According to r²SCAN, Ir6SiGe [I-42m] has a cell length a of 5.264 Å, a c lattice constant of 8.081 Å, a D_calc of 18.60 g/cm^3, an average nearest-neighbour interatomic distance of 2.479 Å, a shortest Si–X distance (X in the first shell) of 2.420 Å and a first-shell Si bond distance (max.) of 2.632 Å. According to r²SCAN, Ni5GeSi [P4/mmm] has a cell length a of 3.618 Å, a c lattice constant of 6.135 Å, a D_calc of 8.150 g/cm^3 and an average nearest-neighbour interatomic distance of 2.327 Å. At the r²SCAN level, WAlO4 [Cmmm] (uniaxial [001] strain of -4.5%) shows a cell length a of 6.374 Å, a cell parameter along the b axis of 6.749 Å, a c lattice constant of 2.700 Å, a D_calc of 7.858 g/cm^3, an average nearest-neighbour interatomic distance of 1.886 Å and a shortest O–X distance (X in the first shell) of 1.858 Å. When unstrained WAlO4 (C2/m) is measured, the density is 7.69 g/cm³ (single crystal). At the r²SCAN level, TaMo3 [P4/nmm] shows a cell length a of 3.179 Å, a c lattice constant of 12.79 Å, a D_calc of 12.04 g/cm^3 and an average nearest-neighbour interatomic distance of 2.736 Å. According to GGA-PBEsol, V7Al [Cmmm] has a cell length a of 5.999 Å, a cell parameter along the b axis of 8.494 Å, a c lattice constant of 4.133 Å, a D_calc of 6.050 g/cm^3 and an average nearest-neighbour interatomic distance of 2.524 Å. At the r²SCAN level, Ti3Si4C7 [R3m] shows a cell length a of 3.165 Å, a c lattice constant of 55.63 Å, a D_calc of 3.510 g/cm^3, an average nearest-neighbour interatomic distance of 1.927 Å, a shortest Ti–X distance (X in the first shell) of 1.978 Å and a first-shell Ti bond distance (max.) of 2.085 Å. According to r²SCAN, CsC2O2 [C2/m] (uniaxial [010] strain of -2.4%) has a cell length a of 11.13 Å, a cell parameter along the b axis of 6.850 Å, a c lattice constant of 4.937 Å, a D_calc of 3.336 g/cm^3, an average nearest-neighbour interatomic distance of 1.609 Å and a shortest Cs–X distance (X in the first shell) of 3.044 Å. In experiments on CsC2O2 (C2/m), a = 11.177, b = 7.045, c = 4.742 Å (295 K, X-ray powder diffraction, on the paper's own axes). At the r²SCAN level, CsTiO6Cl [P312] (-2.4% biaxial strain in the (0001) plane) shows a cell length a of 4.780 Å, a c lattice constant of 6.767 Å, a D_calc of 3.872 g/cm^3, an average nearest-neighbour interatomic distance of 1.841 Å, a shortest Cl–X distance (X in the first shell) of 1.661 Å and a first-shell Cl bond distance (max.) of 1.661 Å. At the r²SCAN level, Ti2NP [P63/mmc] shows a cell length a of 3.156 Å, a c lattice constant of 11.26 Å, a D_calc of 4.814 g/cm^3 and an average nearest-neighbour interatomic distance of 2.225 Å. At the r²SCAN level, Mg3CdZn2O6 [P3m1] shows a cell length a of 3.301 Å, a c lattice constant of 15.89 Å, a D_calc of 4.563 g/cm^3 and an average nearest-neighbour interatomic distance of 1.985 Å. At the r²SCAN level, HgZn3SeTe3 [Amm2] shows a cell length a of 4.329 Å, a cell parameter along the b axis of 8.668 Å, a c lattice constant of 12.25 Å, a D_calc of 6.202 g/cm^3 and an average nearest-neighbour interatomic distance of 2.609 Å. At the r²SCAN level, Ru (uniaxial [11-20] strain of +3%) shows a cell length a of 2.708 Å, a c lattice constant of 4.240 Å, a D_calc of 12.25 g/cm^3, an average nearest-neighbour interatomic distance of 2.633 Å, a shortest Ru–X distance (X in the first shell) of 2.633 Å and a first-shell Ru bond distance (max.) of 2.782 Å. In the lab, unstrained Ru (hcp, P63/mmc) shows a = 2.7, c = 4.27 Å (293 K). In the lab, unstrained Ru (hexagonal, P63/mmc) shows a density of 12.4 g/cm³. At the r²SCAN level, In3Al2AsSb4 [R3m] shows a cell length a of 4.467 Å, a c lattice constant of 54.65 Å, a D_calc of 5.067 g/cm^3, an average nearest-neighbour interatomic distance of 2.682 Å, a shortest As–X distance (X in the first shell) of 2.458 Å and a first-shell As bond distance (max.) of 2.704 Å. At the r²SCAN level, ZrAl3-type Pd3In [I4/mmm] (uniaxial [001] strain of +2%) shows a cell length a of 4.052 Å, a c lattice constant of 15.61 Å, a D_calc of 11.25 g/cm^3, an average nearest-neighbour interatomic distance of 2.805 Å, a shortest In–X distance (X in the first shell) of 2.811 Å and a first-shell In bond distance (max.) of 2.865 Å. According to r²SCAN, VMnGa [I4mm] has a cell length a of 2.967 Å, a c lattice constant of 8.520 Å, a D_calc of 7.778 g/cm^3, an average nearest-neighbour interatomic distance of 2.458 Å, a shortest Ga–X distance (X in the first shell) of 2.581 Å and a first-shell Ga bond distance (max.) of 2.967 Å. At the r2SCAN+D3(BJ) level, H4SnP2F2 [C2/m] (-3% biaxial strain in the (001) plane) shows a cell length a of 11.91 Å, a cell parameter along the b axis of 3.879 Å, a c lattice constant of 5.593 Å, a D_calc of 2.957 g/cm^3, an average nearest-neighbour interatomic distance of 1.587 Å and a shortest H–X distance (X in the first shell) of 1.405 Å. According to r²SCAN, Sr2MgS3 [P-3m1] has a cell length a of 4.078 Å, a c lattice constant of 10.01 Å, a D_calc of 3.407 g/cm^3 and an average nearest-neighbour interatomic distance of 2.850 Å. At the HSE level, RbBaSb [P63/mmc] shows a cell length a of 6.112 Å, a c lattice constant of 7.528 Å, a D_calc of 4.698 g/cm^3 and an average nearest-neighbour interatomic distance of 3.607 Å. At the GGA-PBEsol level, TeO2 [C2] (under an applied pressure of 1.5 GPa) shows a cell length a of 6.959 Å, a cell parameter along the b axis of 4.635 Å, a c lattice constant of 5.325 Å, a D_calc of 6.190 g/cm^3, an average nearest-neighbour interatomic distance of 1.940 Å and a first-shell O bond distance (max.) of 2.001 Å. Experimentally, TeO2 (phase not stated) at ambient pressure has a density of 5.91 g/cm³ (one of two forms listed, form not named). According to HSE06+D3, ordered Sr0.5Ca0.5I2 [P2/m] has a cell length a of 7.146 Å, a cell parameter along the b axis of 4.648 Å, a c lattice constant of 8.082 Å, a D_calc of 3.931 g/cm^3, an average nearest-neighbour interatomic distance of 3.178 Å and a lattice angle β of the conventional cell of 90.17 degrees. According to r²SCAN, MoCo2 [Cmcm] (under an applied pressure of 5 GPa) has a cell length a of 2.581 Å, a cell parameter along the b axis of 13.18 Å, a c lattice constant of 4.077 Å, a D_calc of 10.24 g/cm^3, an average nearest-neighbour interatomic distance of 2.509 Å and a shortest Mo–X distance (X in the first shell) of 2.504 Å. According to HSE, SrYAuS3 [Cmcm] has a cell length a of 4.009 Å, a cell parameter along the b axis of 13.26 Å, a c lattice constant of 10.31 Å, a D_calc of 5.689 g/cm^3 and an average nearest-neighbour interatomic distance of 2.614 Å. At the r²SCAN level, Bi2VSbO8 [I-4] (at 20 GPa) shows a cell length a of 5.085 Å, a c lattice constant of 10.91 Å, a D_calc of 8.463 g/cm^3, an average nearest-neighbour interatomic distance of 1.873 Å, a shortest Bi–X distance (X in the first shell) of 2.284 Å and a first-shell Bi bond distance (max.) of 2.428 Å. At the r²SCAN level, Sc3Zn2Ga [P-3m1] (-0.8% biaxial strain in the (0001) plane) shows a cell length a of 4.673 Å, a c lattice constant of 5.794 Å, a D_calc of 5.082 g/cm^3, an average nearest-neighbour interatomic distance of 2.835 Å, a shortest Zn–X distance (X in the first shell) of 2.826 Å and a first-shell Zn bond distance (max.) of 3.366 Å.